Calculated properties

Calculations on ilmenite SnMgO3 with SevenNet-0 (machine-learned potential) yield a C44 of 56.15 GPa, a Poisson's ratio (Hill) of 0.299, an aggregate compressional wave velocity VP of 6.428 km/s, a vt (polycrystal) of 3.442 km/s and a θD from elastic constants of 503.5 K.
With PET-OMat-S (machine-learned potential), we obtain for Nb4SnC2S [P-6m2] a C44 of 112.8 GPa, a Poisson's ratio (Hill) of 0.241, an aggregate compressional wave velocity VP of 6.334 km/s, a vt (polycrystal) of 3.701 km/s and a θD from elastic constants of 494.9 K.
With PBE0, we obtain for rutile MgF2 [P42/mnm] a C44 of 55.25 GPa, a Poisson's ratio (Hill) of 0.272, an aggregate compressional wave velocity VP of 7.407 km/s, a vt (polycrystal) of 4.147 km/s and a θD from elastic constants of 618.6 K. In experiments on MgF2 (P42/mnm), the C44 is 56.5 GPa (single crystal), the Poisson's ratio is 0.269, the longitudinal speed of sound is 7.41 km/s (rutile, polycrystal, 298 K, ultrasonic pulse), the transverse speed of sound is 4.14 km/s (rutile, polycrystal) and the Debye temperature is 626 K (single crystal, 173 K, from elastic constants).
With SevenNet-0 (machine-learned potential), we obtain for In3CuCo [P3m1, no. 156] a C44 of 20.68 GPa, a Poisson's ratio (Hill) of 0.401, an aggregate compressional wave velocity VP of 3.779 km/s, a vt (polycrystal) of 1.538 km/s and a θD from elastic constants of 195.6 K.
With PET-MAD-S 1.6 (machine-learned potential), we obtain for Ba2RhPdGa [P4/nmm] a C44 of 12.67 GPa, a Poisson's ratio (Hill) of 0.271, an aggregate compressional wave velocity VP of 3.056 km/s, a vt (polycrystal) of 1.712 km/s and a θD from elastic constants of 183.6 K.
Calculations on CoRuSc2 [P4/mmm, no. 123] with PET-OMat-S (machine-learned potential) yield a C44 of 41.24 GPa, a Poisson's ratio (Hill) of 0.323, an aggregate compressional wave velocity VP of 5.390 km/s, a vt (polycrystal) of 2.758 km/s and a θD from elastic constants of 365.7 K.
Calculations on InNb4B2P [P-6m2, no. 187] with PET-OMAD-S (machine-learned potential) yield a C44 of 120.6 GPa, a Poisson's ratio (Hill) of 0.248, an aggregate compressional wave velocity VP of 6.189 km/s, a vt (polycrystal) of 3.582 km/s and a θD from elastic constants of 479.0 K.
With SevenNet-0 (machine-learned potential), we obtain for LaRhPdSbAs [P4/nmm] a C44 of 22.12 GPa, a Poisson's ratio (Hill) of 0.408, an aggregate compressional wave velocity VP of 4.078 km/s, a vt (polycrystal) of 1.605 km/s and a θD from elastic constants of 195.7 K.
With EAM (force field), we obtain for Cu5Pd4 [I4/mmm, no. 139] a C44 of 64.07 GPa, a Poisson's ratio (Hill) of 0.384, an aggregate compressional wave velocity VP of 4.339 km/s, a vt (polycrystal) of 1.880 km/s and a θD from elastic constants of 266.8 K.
Calculations on Zn4Au3Ba2Ge [P-4m2, no. 115] with PET-OMAD-S (machine-learned potential) yield a C44 of 21.28 GPa and a Poisson's ratio (Hill) of 0.382.
Calculations on Mn3Ge2 [R-3m, no. 166] with r2SCAN meta-GGA (remark: doubtful) yield a C44 of 61.96 GPa, a Poisson's ratio (Hill) of 0.252, an aggregate compressional wave velocity VP of 5.497 km/s, a vt (polycrystal) of 3.163 km/s and a θD from elastic constants of 425.7 K.
Calculations on RbCsH2Cl4 [I422, no. 97] with r2SCAN meta-GGA yield a C44 of 5.34 GPa, a Poisson's ratio (Hill) of 0.315, an aggregate compressional wave velocity VP of 2.877 km/s, a vt (polycrystal) of 1.496 km/s and a θD from elastic constants of 163.4 K.
With SevenNet-0 (machine-learned potential), we obtain for Sc3S2 [R-3c, no. 167] a C44 of 28.45 GPa, a Poisson's ratio (Hill) of 0.374, an aggregate compressional wave velocity VP of 5.717 km/s, a vt (polycrystal) of 2.564 km/s and a θD from elastic constants of 315.8 K.
With MACE-MPA-0 (machine-learned potential), we obtain for Cd3MgSe3Te [P3m1, no. 156] a C44 of 11.41 GPa, a Poisson's ratio (Hill) of 0.345, an aggregate compressional wave velocity VP of 3.400 km/s, a vt (polycrystal) of 1.652 km/s and a θD from elastic constants of 175.5 K.
With PET-MAD-S 1.6 (machine-learned potential), we obtain for Hf8C4N [R-3m, no. 166] a C44 of 101.7 GPa, a Poisson's ratio (Hill) of 0.181, an aggregate compressional wave velocity VP of 4.911 km/s, a vt (polycrystal) of 3.066 km/s and a θD from elastic constants of 407.8 K.
With SevenNet-l3i5 (machine-learned potential), we obtain for CuDySb2 [P4/nmm, no. 129] a C44 of 24.62 GPa, a Poisson's ratio (Hill) of 0.351, an aggregate compressional wave velocity VP of 3.482 km/s, a vt (polycrystal) of 1.669 km/s and a θD from elastic constants of 196.8 K.
With PET-MAD-S 1.6 (machine-learned potential), we obtain for ZnCd4S4Se [R3m, no. 160] a C44 of 14.39 GPa, a Poisson's ratio (Hill) of 0.370, an aggregate compressional wave velocity VP of 4.139 km/s, a vt (polycrystal) of 1.881 km/s and a θD from elastic constants of 216.5 K.
With PET-OMAD-S (machine-learned potential), we obtain for PtRh2Ru7 [P-6m2, no. 187] a C44 of 132.4 GPa and a Poisson's ratio (Hill) of 0.280.
With PET-OMat-S (machine-learned potential), we obtain for MnZr6Si2 [P-62m, no. 189] a C44 of 61.72 GPa and a Poisson's ratio (Hill) of 0.308.
Calculations on SnInAu [F-43m, no. 216] with DFT (PBEsol) yield a C44 of 16.01 GPa, a Poisson's ratio (Hill) of 0.395, an aggregate compressional wave velocity VP of 3.134 km/s, a vt (polycrystal) of 1.305 km/s and a θD from elastic constants of 152.4 K.
Calculations on V3Mn2Co [P4/mmm] with SevenNet-0 (machine-learned potential) yield a C44 of 29.89 GPa, a Poisson's ratio (Hill) of 0.421, an aggregate compressional wave velocity VP of 5.826 km/s, a vt (polycrystal) of 2.147 km/s and a θD from elastic constants of 317.0 K.
With DFT-LDA, we obtain for HfZr2S6 [P-31m] a C44 of 17.51 GPa and a Poisson's ratio (Hill) of 0.212.
Calculations on W2Co3Ni3 [R32] with MACE-MPA-0 (machine-learned potential) yield a C44 of 98.22 GPa, a Poisson's ratio (Hill) of 0.369, an aggregate compressional wave velocity VP of 5.514 km/s, a vt (polycrystal) of 2.513 km/s and a θD from elastic constants of 367.7 K.
With PET-OMat-S (machine-learned potential), we obtain for Cs2GeCl5I [I4mm, no. 107] a C44 of 4.86 GPa, a Poisson's ratio (Hill) of 0.271, an aggregate compressional wave velocity VP of 2.062 km/s, a vt (polycrystal) of 1.156 km/s and a θD from elastic constants of 116.4 K.
Calculations on AuPt2Ru [R-3m, no. 166] with PET-OMAD-S (machine-learned potential) yield a C44 of 52.41 GPa, a Poisson's ratio (Hill) of 0.367, an aggregate compressional wave velocity VP of 4.215 km/s, a vt (polycrystal) of 1.935 km/s and a θD from elastic constants of 263.0 K.
Calculations on 2H-InAs with PET-OMat-S+D3(BJ) (machine-learned potential) yield a C44 of 21.02 GPa, a Poisson's ratio (Hill) of 0.297, an aggregate compressional wave velocity VP of 3.946 km/s, a vt (polycrystal) of 2.118 km/s and a θD from elastic constants of 230.3 K. Measurements on InAs (F-43m) find a Poisson's ratio of 0.3, a longitudinal speed of sound of 4.2 km/s and a transverse speed of sound of 2.35 km/s. Measurements on InAs (sphalerite, F-43m) find a Debye temperature of 249 K (0 K).
With MACE-MPA-0+D3(BJ) (machine-learned potential), we obtain for In5AsSb4 [I-4] a C44 of 26.08 GPa, a Poisson's ratio (Hill) of 0.335, a Vickers hardness predicted by an empirical model of 2.577 GPa, an aggregate compressional wave velocity VP of 3.491 km/s, a vt (polycrystal) of 1.740 km/s and a θD from elastic constants of 180.4 K.
Calculations on Nb5Ta3C6Si2 [P3m1, no. 156] with PET-OMAD-S (machine-learned potential) yield a C44 of 182.3 GPa and a Poisson's ratio (Hill) of 0.273.
Calculations on K4H3F [I4/mmm, no. 139] with SevenNet-0+D3(BJ) (machine-learned potential) yield a C44 of 10.12 GPa, a Poisson's ratio (Hill) of 0.292, an aggregate compressional wave velocity VP of 4.899 km/s, a vt (polycrystal) of 2.657 km/s and a θD from elastic constants of 321.2 K.
With MACE-MPA-0 (machine-learned potential), we obtain for CrTa8 [I4/mmm, no. 139] a C44 of 48.65 GPa, a Poisson's ratio (Hill) of 0.383, an aggregate compressional wave velocity VP of 4.210 km/s, a vt (polycrystal) of 1.836 km/s and a θD from elastic constants of 238.0 K.
Calculations on delafossite InCuO2 with optPBE-vdW yield a C44 of 17.57 GPa, a Poisson's ratio (Hill) of 0.363, an aggregate compressional wave velocity VP of 5.228 km/s, a vt (polycrystal) of 2.421 km/s and a θD from elastic constants of 334.1 K.
With MACE-MPA-0 (machine-learned potential), we obtain for AuNi7PdAgSr2 [P-6m2, no. 187] a C44 of 49.92 GPa, a highest Γ-point phonon frequency of the simulation cell of 242.2 cm⁻¹, a formation energy referenced to the P-6m2 phases of Sr2AgPdAu8 and Sr2AgPdNi8 of 13.42 meV atom⁻¹, a Poisson's ratio (Hill) of 0.291, an aggregate compressional wave velocity VP of 4.389 km/s and a vt (polycrystal) of 2.384 km/s.